Q: What does r²SCAN give for a (010) film of TiRh2 (about 8 Å thick, with Ni for the outermost Rh)?
A: The density of states within about 0.2 eV of the Fermi level is 0.684 states/eV per atom.

Task: estimate the r²SCAN result for the Mn_Zn defect in zincblende zinc monoxide (on 1 of 27 sublattice sites).
Answer: lattice constant a 4.559 Å, mean distance from the doped site to its 4 nearest neighbours 2.029 Å and change in volume per atom 0.416 %

Q: What does HSE give for Al2BaBi2O7 (R32, rhombohedral)?
A: The calculated widest gap near the Fermi level is 4.644 eV and the calculated gap between filled and empty levels is 4.644 eV.

Q: What does HSE give for BeI3Rb (C2/m, monoclinic)?
A: The calculated widest gap near the Fermi level is 4.923 eV and the calculated gap between filled and empty levels is 4.923 eV.

Q: What does HSE give for In6PtSr2 (P-3m1, trigonal) (remark: doubtful)?
A: The density of states within about 0.2 eV of the Fermi level is 0.494 states/eV per atom.

Task: estimate the r²SCAN result for Ca5Mg (P-6m2, hexagonal).
Answer: density of states within about 0.4 eV of the Fermi level 1.112 states/eV per atom

Q: What does HSE give for the (10-11) surface of Li4CaSb2 (R-3m) (7.9 Å film)?
A: The calculated smallest direct gap is 1.274 eV.

Q: What does PET-OMat-S (machine-learned potential) give for Fe3Ni5 (Cmmm)?
A: The shear modulus (Hill average) is 87.25 GPa, the Young's modulus (Hill average) is 222.2 GPa, the highest zone-centre vibration of the computed cell is 284.2 cm⁻¹, the Poisson's ratio (Hill average) is 0.274, the longitudinal speed of sound in a polycrystal is 5.699 km/s and the transverse speed of sound in a polycrystal is 3.182 km/s.

Task: estimate the HSE result for the P_Se defect (next to 4 Cd) in Cd3Hg3S4Se2 (P3m1, trigonal) (on 1 of 6 sublattice sites).
Answer: calculated widest gap near the Fermi level 0.461 eV and calculated gap between filled and empty levels 0.000 eV

Task: estimate the rVV10 result for an isolated sheet of Hf2S6V (R-3, rhombohedral) (thickness 1 layer).
Answer: net moment 0.11 μB per atom

Task: estimate the r2SCAN+D3(BJ)-ATM result for the neutral Bi_Se defect (6-fold site) in ordered BiSbSe1.5Te1.5 (C2/m, monoclinic) (30-atom supercell, referenced to the pure elements).
Answer: defect formation energy 1.72 eV

Q: What does r²SCAN give for the (11-20) surface of Ti2Au2C (R-3m) (10.6 Å film)?
A: The work function is 3.89 eV.

Q: What does r²SCAN give for W substituting for V (site 1 of 2) in CaV3Sb4 (Fmmm) (1 in 12)?
A: The lattice constant a is 5.606 Å, the lattice constant b is 9.766 Å, the lattice constant c is 24.16 Å and the change in volume per atom is 0.333 %.

Q: What does HSE give for a (010)-oriented AlO4W surface (Cmmm, orthorhombic) (thickness t = 13.3 Å)?
A: The density of states within about 0.2 eV of the Fermi level is 0.105 states/eV per atom.

Q: What does MS-PBEl give for a (11-20)-oriented AsBa3 surface (R-3m, rhombohedral) (thickness t = 6.9 Å)?
A: The density of states within about 0.2 eV of the Fermi level is 0.885 states/eV per atom.

Task: estimate the MS-PBEl result for the neutral V_W defect (next to 2 S and 4 Se) in ordered NbWS1.5Se2.5 (Pm, monoclinic) (24 atoms per supercell).
Answer: density of states within about 0.4 eV of the Fermi level 0.304 states/eV per atom

Q: What does MVS give for a sheet of PtInF6 (C2/m) (1 layer)?
A: The work function is 6.31 eV.

Task: estimate the GGA-PBEsol result for Co2TaTi (P4/mmm, tetragonal) (remark: without LO-TO splitting).
Answer: top optical phonon 282 cm⁻¹

Task: estimate the r2SCAN+rVV10 result for a (110)-oriented AlCuNbNi surface (F-43m, cubic) (thickness t = 4.2 Å).
Answer: density of states within about 0.2 eV of the Fermi level 0.986 states/eV per atom

Task: estimate the r²SCAN result for SeO3 (P6322).
Answer: volume 9.2 Å³ per atom
When SeO3 (P-421c) is measured, the volume is 15.32 Å³/atom (diffraction).

Task: estimate the r²SCAN result for a (110)-oriented AgAu2InMg2Y3 surface (Amm2, orthorhombic) (thickness t = 3.8 Å).
Answer: mean distance to the nearest neighbour 2.799 Å, distance between the film's outermost nuclei 3.485 Å and shortest distance between two atoms 2.672 Å

Task: estimate the r²SCAN result for Sc substituting for Hf (site 2 of 2) in SrHf3As4 (P63/mmc) (1 in 18).
Answer: substitution energy -1.01 eV

Q: What does r²SCAN give for the (110) surface of Ta4Nb2C5 (C2/m) (9.0 Å film)?
A: The surface energy is 2.98 J/m².

Q: What does GGA-PBEsol give for N6Zn (C2, monoclinic)?
A: The volume is 14.0 Å³ per atom.

Task: estimate the DD-PBE0 result for aluminum(III) oxide (P63/mmc, hexagonal).
Answer: calculated widest gap near the Fermi level 7.762 eV and calculated gap between filled and empty levels 7.762 eV
As measured, Al2O3 (sapphire, R-3c) has a band gap of 9.25 eV.

Task: estimate the rVV10 result for Ta3MoS6Se2 (Imm2).
Answer: density of states within about 0.4 eV of the Fermi level 0.561 states/eV per atom

Task: estimate the r2SCAN+rVV10 result for the neutral N_C defect (next to 4 Hf and 2 Zr) in CHfNZr (P4mm, tetragonal) (48-atom supercell, referenced to the pure elements).
Answer: defect formation energy -1.87 eV

Task: estimate the MACE-MPA-0 (machine-learned potential) result for AlInGa2PSb3 (Pm).
Answer: energy of formation -0.17 eV per atom

Task: estimate the SevenNet-l3i5 (machine-learned potential) result for AgSr2Zn (P4/mmm, tetragonal).
Answer: elastic constant C44 13.65 GPa, Poisson's ratio (Hill average) 0.246, longitudinal speed of sound in a polycrystal 2.992 km/s, transverse speed of sound in a polycrystal 1.737 km/s and elastic Debye temperature 183.0 K

Task: estimate the MACE-MPA-0 (machine-learned potential) result for a (311)-oriented nickel digermanide surface (Fm-3m, cubic) (thickness t = 8.5 Å).
Answer: surface energy 0.95 J/m²

Q: What does GGA-PBEsol give for Hf3NbAl2C2 (P3m1)?
A: The density of states within about 0.2 eV of the Fermi level is 0.334 states/eV per atom, the shear modulus (Hill average) is 113.0 GPa, the Young's modulus (Hill average) is 272.4 GPa, the elastic constant C11 is 308.6 GPa, the elastic constant C12 is 74.51 GPa and the elastic constant C13 is 88.64 GPa.

Q: What does HSE give for BaIS (C2/m, monoclinic)?
A: The calculated band gap is 2.57 eV.